Simulation summary

Within optB86b-vdW, LiCu₂ (P3̄m1) is found to have a net magnetic moment μ of 0.00 μB per atom.

Within Boltzmann equation in PET-MAD, on a structure that the potential relaxed and DFT didn't, Ca₂BeAs₂ (Ibam) (temperature: 300) is found to have an off-diagonal fraction κ_OD/κ_L at 300 K (phonon Boltzmann transport, MLFF) of 4 %, a Γ_4ph/Γ_total of heat-carrying modes (300 K, BTE, ML potential) of 10 % and a mean free path above which phonons carry half of the heat at 300 K (Boltzmann transport, machine-learned potential) of 18.0 nm.

PbBr₂Cl₂ (C2/m) was studied in DFT-HSE06, where its computed E_g (direct) equals 3.09 eV.

Within DFT-r2SCAN, RaPdH2 (P4/mbm) is found to have a net magnetic moment μ of 0.00 μB per atom.

Within DFT-r2SCAN, CaGaSiH (P4/nmm) is found to have a computed E_gap of 0.00 eV.

Within DFT-r2SCAN, Rh₄PbBi (P6̄m2) is found to have an E_f of 0.04 eV per atom.

Within DFT-r2SCAN, MnSiP (Cmce) is found to have a net magnetic moment μ of 0.00 μB per atom.

Within DFT-r2SCAN, TlAu(CN)₄ (I4₁/a) is found to have an E_f of 0.49 eV per atom.

Within DFT-HSE06, Li₅AgAs₂ (P6̄m2) is found to have an E_f of -0.68 eV per atom.

Within DFT-r2SCAN, CsTl₄Bi₃ (R3̄m) is found to have a volume per atom of 37.9 Å³ per atom.

InGa₂Al₂Sb₅ (R3m) was studied in r²SCAN+rVV10, where its crystallographic density D_x equals 5.08 g cm⁻³, its energy relative to competing phases equals 15 meV per atom and its cohesive energy equals 3.22 eV per atom.

Co₈Al₃B₆ (Cmmm) was studied in DFT-r2SCAN, where its volume per atom equals 8.9 Å³ per atom.

KSr₂IO₆ (R3̄) was studied in r²SCAN+rVV10, where its lowest zone-center optical phonon frequency equals 92 cm^-1, its frequency of the highest optical mode at the Γ point (LO–TO splitting included) equals 742 cm^-1 and its average frequency ω_avg of the polar lattice vibrations equals 157 cm^-1.

Within DFT-r2SCAN, Au₄Cd₉ (I4̄3m) (no spin) is found to have a volume per atom of 19.9 Å³ per atom.

Within an independent-particle absorption spectrum (r²SCAN, shifted to HSE06's gap), AlSbI (P-3m1) is found to have a high-frequency dielectric constant ε_∞ in the independent-particle approximation of 6.98 and a computed blueshift of the optical absorption onset from the electronic band gap of 0.53 eV.

Within r²SCAN, from the optical spectrum, AgO (P4/mbm) is found to have a Drude plasma frequency of 3.00 eV.

CdP4 (P21/c) was studied in r²SCAN+rVV10, where its volume per atom equals 20.4 Å³ per atom. Experiment gives CdP4 (P21/c) a volume of 20.67 Å³/atom (diffraction).

RhPb2 (I4/mcm) was studied in anisotropic Eliashberg theory in PBEsol, where its anisotropic Eliashberg T_c equals 0.9 K. Measurements on it find a superconducting temperature of 2.66 K (C16).

CdZnSi₂As₄ (I4̄) was studied in DD-RSH-CAM with spin-orbit coupling, where its computed bandgap difference (lowest direct − fundamental, DD-RSH-CAM) equals 0.00 eV.

RbMoO₃(IO₃) (Pna2₁) was studied in DFT-r2SCAN, where its computed E_gap equals 2.83 eV. Experimentally, RbMoO3(IO3) (Pna21) has a band gap of 3.1 eV (approximate).

Within DFT-r2SCAN, KY2CuO4 (P-3m1) is found to have a volume per atom of 15.7 Å³ per atom.

BiI₂Br (Pnma) was studied in r²SCAN+D4, where its minimum splitting between the top two valence bands near the VBM equals 0.00 eV, its effective hole mass m_h* along the direction of smallest mass equals 0.60 m0, its energy separation between the highest and second-highest valence bands at the VBM k-point equals 0.00 eV and its limited electron density-of-states effective mass equals 1.56 m0.

Within DFT-HSE06, LiBeAs (Pnma) is found to have a net magnetic moment μ of 0.00 μB per atom.

AlGe₂Se (P3̄m1) was studied in DFT-r2SCAN (remark: or more), where its hole effective mass in the heaviest direction equals 50 m0.

LuZrTc4 (P63mc) was studied in DFT-r2SCAN, where its crystallographic density D_x equals 10.53 g cm⁻³, its cohesive energy equals 6.16 eV per atom and its DOS(E_F) equals 0.98 per eV per atom.

K₃Pd₂AuH₇ (P2/m) was studied in r²SCAN+rVV10, where its E_f equals -0.27 eV per atom.

CaSO₄ (I222) was studied in PBE0, where its computed E_gap equals 8.38 eV.

Li₃Pt₂Sb₂ (R3̄m) (no spin) was studied in DFT-r2SCAN, where its crystallographic density D_x equals 8.43 g cm⁻³, its cohesive energy equals 3.66 eV per atom and its DOS(E_F) equals 0.154 per eV per atom.

Within r²SCAN+rVV10, BaMg₄Hg₅ (P4/mmm) is found to have a crystallographic density D_x of 9.08 g cm⁻³, an energy relative to competing phases of 45 meV per atom, a cohesive energy of 1.63 eV per atom and a DOS(E_F) of 0.29 per eV per atom.

Na₃VO₃Se (R3c) (gap: G0W0) was studied in the Bethe-Salpeter equation (on r²SCAN's bands), where its lowest singlet exciton binding energy from the Bethe–Salpeter equation equals 2.033 eV, its energy difference ΔE between the lowest bright exciton and the lowest singlet state equals 328 meV, its first bright exciton's total oscillator strength equals 1.10 per nm³, its oscillator strength of the first bright exciton along its strongest polarization direction equals 3.3 per nm³ and its exciton singlet–triplet splitting equals 261.9 meV.

CoSn₃PO₄ (R3m) was studied in r²SCAN+rVV10, where its crystallographic density D_x equals 6.64 g cm⁻³, its energy relative to competing phases equals 4 meV per atom and its cohesive energy equals 4.83 eV per atom.

CaMgCu₃Zn (P6̄m2) was studied in DFT-r2SCAN, where its volume per atom equals 16.7 Å³ per atom.